DFT results

formula	space group	system	method	volume [Å³ per atom]	experimental value
2H-InAs	-	-	GGA-PBEsol	28.1	InAs (F-43m): volume 27.79 Å³/atom (diffraction)
CdMgS2	Cm	-	GGA-PBEsol	23.6	-
MgZnO2	P3m1	-0.8% [0001] uniaxial strain	GGA-PBE	12.2	-
Na3SbO4	P-43n	ε_biax = -2% in the (111) plane	PW91	15.7	unstrained Na3SbO4 (P2/c): volume 12.21 Å³/atom (diffraction)
ScInAl2N4	P3m1	-1% biaxial strain in the (10-10) plane	CHGNet 0.3.0 (machine-learned potential)	12.8	-
Cu2ZnZrS4	I-42m	-0.75% uniaxial strain along [001]	PET-OMat-S (machine-learned potential)	20.2	-
Mo4IrPt2Ag	Pmm2	-0.75% biaxial strain in the (001) plane	r2SCAN meta-GGA	15.1	-
WVO4	P21/c	ε_biax = -1.6% in the (010) plane	PET-OMat-S (machine-learned potential)	11.4	-